DFT results

TiNb5Co4Ni2 in Imm2 | PET-OMat-S (machine-learned potential) | volume 14 Å³/atom
GdFe2B2(101) in I4/mmm, film 10.0 angstroms in thickness | HSE06 hybrid DFT (remark: doubtful: it includes the strain energy of another functional's geometry) | surface energy 2.1 J/m2
HfZrCuSi4 in Cmcm | DFT (PBEsol) | lowest optical phonon at the zone centre (negative if imaginary) 76.75 cm⁻¹
Nb3Cr in C2/m | PET-OMat-S (machine-learned potential) | volume 17 Å³/atom
Fe5Co3PdNi(110) in P4mm, film 3.8 angstroms in thickness | vdW-DF (remark: doubtful: it includes the strain energy of another functional's geometry) | surface energy 2.0 J/m2
SrCaMoAgO6 in Cm | r2SCAN meta-GGA | formation energy -2.3 eV/atom
Ga4Al3N7 in Cm, Mn substitutional on Al (site 2 of 3), x_Mn = 11.1% | DFT (PBEsol) | net spin moment of the cell 4 μB | largest spin moment on one atom 3.096 μB
ZnSeF(100) in C2, film 6.8 angstroms in thickness | DFT (PBEsol) | electron affinity 5.6 eV
Au5Cu2 in C2/c, (100) surface, 12.6 Å film | HSE06 hybrid DFT (remark: doubtful: it includes the strain energy of another functional's geometry) | surface energy 1.1 J/m2
Ga2Al2NP3(010) in Cm, film 5.5 angstroms in thickness | DFT (PBEsol) | surface energy 1.0 J/m2
Ba3Cu6SiGe2 in C2/m | SevenNet-l3i5 (machine-learned potential) | bulk modulus 56 GPa
Nb2Te3(010) in C2/m, film 7.3 angstroms in thickness | HSE06 hybrid DFT (remark: doubtful: it includes the strain energy of another functional's geometry) | surface energy 0.7 J/m2
Co3Pt5 in Cmmm, neutral Co vacancy (next to 4 Co and 8 Pt), supercell size: 32 atoms, chemical potential limit: Co-rich | MACE-MPA-0 (machine-learned potential) | formation energy 1.4 eV
Sn2Si5Ge7 in I-4m2, Sb substitutional on Sn, on 1 of 4 sublattice sites | r2SCAN meta-GGA | lattice constant a 4.029 Å | lattice constant c 40.15 Å | mean distance from the doped site to its 4 nearest neighbours 2.646 Å | change in volume per atom 0.166 %
Ti5V7 in P-3m1, Zr substitutional on Ti (next to 6 V), on 1 of 15 sublattice sites | HSE06 hybrid DFT | density of states within about 0.4 eV of the Fermi level 1.288 states/eV per atom
NbSe2 in P63/mmc, Si substitutional on Se (site 2 of 2), on 1 of 32 sublattice sites | r2SCAN+rVV10+SOC (remark: doubtful) | substitution energy 2.6 eV
HgSe in P42/mnm, Cu substitutional on Hg, on 1 of 16 sublattice sites | r2SCAN meta-GGA | lattice constant a 7.461 Å | lattice constant c 4.363 Å | mean distance from the doped site to its 4 nearest neighbours 2.417 Å | change in volume per atom -2.583 %
Al7As2Sb5 in R3m, Pb substituting for Al (site 3 of 7), 1 in 21 | HSE06 hybrid DFT (remark: doubtful) | net spin moment of the cell 0.500 μB | largest spin moment on one atom 0.060 μB
Zr5C4N in C2/m, O substituting for C (site 2 of 2), 1 in 12 | SG4 | density of states within about 0.4 eV of the Fermi level 0.221 states/eV per atom
bcc Fe in Im-3m, Pd substitutional, on 1 of 32 sublattice sites | MACE-MPA-0 (machine-learned potential) | substitution energy 0.5 eV
Pd4Ni, film, in (001) orientation,, thickness ≈ 9 Å, indexed as {100} in the underlying cubic cell, Pt substituted for the outermost Pd | r2SCAN meta-GGA | density of states within about 0.2 eV of the Fermi level 1.234 states/eV per atom | spin polarisation near the Fermi level -40.58 % | largest spin moment on one atom 1.039 μB
DyNi2P2 in I4/mmm | DFT (PBEsol) | formation energy -1.1 eV/atom
Ti2In5 in P4/mbm, V substituting for Ti, 1 in 8 | r2SCAN meta-GGA | lattice constant a 9.996 Å | lattice constant c 2.982 Å | mean distance from the doped site to its 12 nearest neighbours 2.985 Å | change in volume per atom -0.886 %
HgBi2(11-20) in P-3m1, film 9.0 angstroms in thickness | v2-sregTM | computed band gap 0.6 eV
CaYIr(110) in F-43m, film 16.6 angstroms in thickness | r2SCAN+D3(BJ)-ATM+SOC | work function 3.0 eV
Mn3Al2B2 in Cmmm | HSE06 hybrid DFT | net magnetic moment 0.6 μB/atom
Pd8Au3, film, in (100) orientation,, thickness ≈ 8 Å, indexed as {510} in the underlying cubic cell | HSE06 hybrid DFT | density of states within about 0.2 eV of the Fermi level 0.688 states/eV per atom
Co2Ni3Cu2(100) in I4mm, film 6.1 angstroms in thickness | DFT (PBEsol) | mean distance to the nearest neighbour 2.375 Å | distance between the film's outermost nuclei 4.873 Å | shortest distance between two atoms 2.304 Å
hcp Co in P63/mmc | TM | density of states within about 0.4 eV of the Fermi level 0.911 states/eV per atom | spin polarisation near the Fermi level -66.77 % | largest spin moment on one atom 1.674 μB; vs observed: ordered moment = 1.71 μB (powder, for Co)
Ba3SrAu4 in Im-3m, neutral Sr-on-Ba antisite, 32-atom cell, chemical potentials of the pure elements | DFT (PBEsol) | formation energy 0.0 eV
AlIn3O6 in Cm | r2SCAN meta-GGA | mean electron effective mass 0.23 m_e
Ni2Si, (100) film, about 8 Å thick | PBEsol+SOC | work function 4.8 eV